First-principles data

Q: What does PBEsol give for PdSnTh in F$\bar{4}$3m (remark: without LO-TO splitting)?
A: The highest optical phonon frequency at Γ is 140 cm-1.

Task: estimate the PBE result for MoRu$_{11}$ in R32 (uniaxially strained by -0.5% along [1$\bar{1}$00]).
Answer: average volume per atom 14 A^3/atom

Q: What does PBE+U give for Na2Co3TaO8 in P1?
A: The largest local magnetic moment (spin contribution) is 3.040 μ_B.

Q: What does PBEsol give for BaMo6S8 in R-3 (+1.6% biaxial strain in the (0001) plane)?
A: The lattice parameter a is 9.302 Å, the lattice constant c is 11.67 Å, the volumetric mass density is 5.522 g/cc, the nearest-neighbor distance averaged over all atoms is 2.436 Å, the minimum first-shell distance around S is 2.368 Å and the first-shell S bond distance (max.) is 2.593 Å.
In the lab, unstrained BaMo6S8 (R-3) shows a = 9.277, c = 11.793 Å (177 K, diffraction).

Q: What does LDA give for InO$_4$ScZn in R3m (uniaxially strained by +2% along [11$\bar{2}$0])?
A: The average volume per atom is 12 A^3/atom.

Q: What does MACE-MPA-0 (machine-learned potential) give for Ti2GeO in Cmmm (remark: doubtful: it relaxed to a cell whose proportions differ from the given one's by over 8%; without LO-TO splitting)?
A: The highest optical phonon frequency at Γ is 470 cm-1.

Q: What does PBE+U give for LaLiO$_4$V in P4/nmm?
A: The average volume per atom is 13 A^3/atom.

Q: What does r2SCAN give for AgCZr$_2$ in P6$_3$/mmc?
A: The D(E) averaged from about 0.2 eV below to about 0.2 eV above E$_F$ is 0.804 states/eV per atom.

Q: What does PBEsol give for Cd$_2$Ga$_2$O$_5$ in P$\bar{3}$m1 (at a pressure of 6 GPa)?
A: The calculated electronic band gap is 0.6 eV.

Q: What does PBEsol give for Li$_8$O$_6$V in R$\bar{3}$?
A: The lattice parameter a is 5.318 Å, the lattice constant c is 14.80 Å, the volumetric mass density is 2.783 g/cc and the nearest-neighbor distance averaged over all atoms is 1.911 Å.

Task: estimate the PBEsol result for ilmenite CdSnO3 in R-3.
Answer: calculated electronic band gap 1.0 eV
Experiment gives it a band gap of 3.07 eV (ilmenite).

Task: estimate the PBE result for thiospinel Co$_3$S$_4$ (ε$_{biax}$ = -0.75% in the (110) plane).
Answer: D(E) averaged from about 0.4 eV below to about 0.4 eV above E$_F$ 0.653 states/eV per atom, total energy per atom referenced to zero strain 1.062 meV/atom and average in-plane stress (tensile positive) -1.520 GPa

Task: estimate the MACE-MPA-0 (machine-learned potential) result for Al$_3$In$_2$N$_8$Sc$_3$ in Cm.
Answer: formation energy per atom -1.0 eV atom⁻¹

Task: estimate the PBEsol result for Ni$_2$Pd in I4/mmm (ferromagnetically ordered).
Answer: magnetization M 0.6 μB/atom

Task: estimate the PET-OMat-S (machine-learned potential) result for B2 RuTi in Pm-3m (remark: without LO-TO splitting).
Answer: highest optical phonon frequency at Γ 214 cm-1

Q: What does GFN1-xTB (tight binding) give for β-Ga$_2$O$_3$ (uniaxially strained by +4.5% along [100])?
A: The total energy per atom referenced to zero strain is 6.284 meV/atom and the uniaxial stress (tension positive) is 3.640 GPa.